First-principles data

r²SCAN shifted to the HSE06 gap run on SrIn2O4 [Pnma] finished: photon energy at which the direct absorption coefficient reaches 1 μm⁻¹ = 3.78 eV, computed energy difference ΔE (absorption onset minus band gap) = 0.31 eV, photon energy at which the direct absorption coefficient reaches 10 μm⁻¹ = 4.52 eV, α_dir(589 nm) = 0.00 per μm, ideal solar cell efficiency for a 0.5 μm thick absorber with direct absorption only = 0.4 %
r²SCAN+U+rVV10 run on KAgMnCl4 [P21/m] finished: formation energy from the elements = -1.47 eV atom⁻¹
r²SCAN + spin-orbit coupling run on CrFe2Ni [Cmm2] finished: m_orb(Cr) for M ∥ b = -0.010 μ_B, m_orb(Ni) for M ∥ b = 0.028 μ_B, Cr orbital moment for magnetization along the c axis = 0.000 μ_B, Ni orbital moment for magnetization along the c axis = 0.025 μ_B
r²SCAN run on YSc4Hf [Amm2] finished: intraband plasma frequency = 2.66 eV, rms band velocity at the Fermi level = 2.42 ×10⁵ m/s, ρλ = 17.8 ×10⁻¹⁶ Ω m², lowest free-carrier plasma energy = 1.68 eV, maximum plasma frequency = 3.42 eV, electrical resistivity times electron mean free path (ρ·λ) for transport along the best axis = 11.0 ×10⁻¹⁶ Ω m²
r²SCAN+U run on Sr2Fe2O5 [Ima2] finished: electron effective mass for density of states calculations = 13 m_0, effective density of states at the conduction band edge at room temperature = 1.2e+21 cm⁻³, energy of the next same-spin conduction band above the lowest conduction band = 0.00 eV, hole effective mass m_h* = 0.74 m_0, density of states effective mass of holes = 1.9 m_0, effective DOS N_v (T = 300 K) = 6.8e+19 cm⁻³
r²SCAN+U run on RbCoF4 [P-1] finished: mean atomic spin moment of cobalt including its induced spin density = 4 μ_B
r²SCAN run on Mn2CoSn [Imm2] finished: 11 component of the elastic stiffness tensor in Voigt notation = 108 GPa, 12 component of the elastic stiffness tensor in Voigt notation = 97.6 GPa, 13 component of the elastic stiffness tensor in Voigt notation = 92.3 GPa, 22 component of the elastic stiffness tensor in Voigt notation = 184 GPa, 23 component of the elastic stiffness tensor in Voigt notation = 42.5 GPa, 33 component of the elastic stiffness tensor in Voigt notation = 159 GPa
r²SCAN+rVV10 run on Cs4CuAgP2 [C2/m] finished: volume = 32.8 Å³ per atom
r²SCAN+U run on grattarolaite (Fe3O3(PO4)) finished: 11 component of the elastic stiffness tensor in Voigt notation = 205 GPa, 12 component of the elastic stiffness tensor in Voigt notation = 110 GPa, 13 component of the elastic stiffness tensor in Voigt notation = 131 GPa, 33 component of the elastic stiffness tensor in Voigt notation = 266 GPa, 44 component of the elastic stiffness tensor in Voigt notation = 63.6 GPa, 14 component of the elastic stiffness tensor in Voigt notation = -10.3 GPa
r²SCAN+U run on CaInMoF6 [P-31c] finished: V_zz at the F nucleus = 6.91 ×10²¹ V/m², (V_xx − V_yy)/V_zz at the F site = 0.36
r²SCAN run on AgPdAs2O7 [C2] finished: distance to the convex hull = 60 meV atom⁻¹, cohesive energy per atom = 3.87 eV atom⁻¹, D_calc = 5.56 g cm⁻³
r²SCAN run on Mg2Ag4Au3 [C2/m] finished: shear modulus G = 33.1 GPa, Young's modulus of elasticity = 90.0 GPa, Poisson's ratio (μ) = 0.36, D_calc = 11.4 g cm⁻³, bulk modulus = 106 GPa, universal anisotropy factor A_U = 1.3
r²SCAN run on ZrTa5Nb4 [P4/mmm] finished: formation energy from the elements = 0.04 eV atom⁻¹
r²SCAN run on Ca3Ag2Zn4 [C2/m] finished: NN Zn–Zn separation = 2.55 Å, NN Ag–Zn separation = 2.65 Å, NN Ca–Zn separation = 3.11 Å
r²SCAN run on ScNiIr2 [P4/mmm] finished: bulk elastic modulus = 229 GPa
r²SCAN run on Sr2Ni2In3 [C2/m] finished: C_abs/V of a small sphere in water (400–700 nm) = 21 μm²/μm³, C_abs/V of a small sphere in water (700–1350 nm) = 6.8 μm²/μm³
r²SCAN+U run on Ba3ScTi2O8 [P-3m1] finished: Ti quadrupolar coupling constant C_Q (absolute value) = 25.8 MHz, Ti NQR frequency ν_NQR (highest line) = 5.53 MHz
r²SCAN run on La5YCu6 [Immm] finished: n(Cu 3d) per atom summed over filled states = 9.7, centre of gravity of the occupied Cu 3d states with respect to the Fermi energy = -3.07 eV
r²SCAN run on La3Pd4Ga4 [Immm] finished: ε_1 at 633 nm = -2.5, imaginary part of the dielectric constant at a wavelength of 633 nm = 17
r²SCAN + spin-orbit coupling run on MnGe2I6 [P-31m] finished: magnetic anisotropy constant K = -0.023 MJ/m³, magnetic anisotropy energy (MAE) = -0.046 meV per magnetic atom
r²SCAN run on Sr2AgAu3Sn4 [P-4m2] finished: electronic density of states N(E_F) with SO coupling = 0.36 per eV per atom
r²SCAN run on Gd2InGe2 [P4/mbm] finished: volume = 23.3 Å³ per atom [experiment: volume 22.78 Å³/atom (120 K, diffraction)]
r²SCAN run on ZrMnIr [Imma] (remark: metallic, and in good metals electrons carry most of the heat) finished: ratio of bulk to shear moduli (K/G) = 1.87, v_l = 5.19 km/s, transverse sound velocity = 2.90 km/s, average elastic wave velocity v_m = 3.22 km/s, Debye temperature (Θ_D) = 379 K, κ_ph,min = 0.95 W m⁻¹ K⁻¹
r²SCAN run on MoCo2 [Cmcm] finished: total magnetic moment per atom = 0.00 μB per atom